Calculations on ScHfN (space group P-6m2) with LDA yield a mean atomic volume of 14.7 Å³/atom. With HSE12s, we obtain for CsCl-type cobalt monosilicide a mean atomic volume of 10.5 Å³/atom. Calculations on Ga2AlIn4P7 (space group Imm2) with PET-OMat-S (machine-learned potential) yield a mean atomic volume of 23.9 Å³/atom. Calculations on Al3Cu2 (space group P-3m1) (+1% strain applied along the [11-20] axis) with EAM (force field) yield a mean atomic volume of 13.8 Å³/atom. With r2SCAN-L, we obtain for CaPbTe2 (space group Cmmm) a mean atomic volume of 33.7 Å³/atom. Calculations on fluorosulfuryl azide (space group Cc) (P = 1 GPa) with LDA yield a mean atomic volume of 12.3 Å³/atom. Calculations on La2NiCu (space group Amm2) with GGA-PBEsol yield a mean atomic volume of 22.8 Å³/atom. Calculations on Cu7Ir (space group Fm-3m) with vdW-DF-cx yield a mean atomic volume of 11.9 Å³/atom. Calculations on Al4N3P (space group I-42m) with r²SCAN yield a mean atomic volume of 12.4 Å³/atom. With SevenNet-l3i5 (machine-learned potential), we obtain for ordered Ba0.5Sr0.5Ga2O4 (space group F-43m) a mean atomic volume of 13.7 Å³/atom. Calculations on As4B3In (space group P-4m2) with HSE yield a mean atomic volume of 16.6 Å³/atom. With GGA-PBEsol, we obtain for MgSe4W (space group P2/c) a mean atomic volume of 23.1 Å³/atom. With GGA-PBEsol, we obtain for HfW2Si6 (space group C222) a mean atomic volume of 14.0 Å³/atom. As measured, FeO6Sr2Ta (P21/c) has a volume of 12.57 Å³/atom (diffraction). With GGA-PBEsol, we obtain for FeO6Sr2Ta (space group Fm-3m) (remark: not the ground state) a mean atomic volume of 12.4 Å³/atom. With rSCAN, we obtain for AsAuCs2 (space group Cmcm) a mean atomic volume of 37.1 Å³/atom. With HSE06+D3(BJ), we obtain for AlClI2 (space group P1) a mean atomic volume of 30.3 Å³/atom.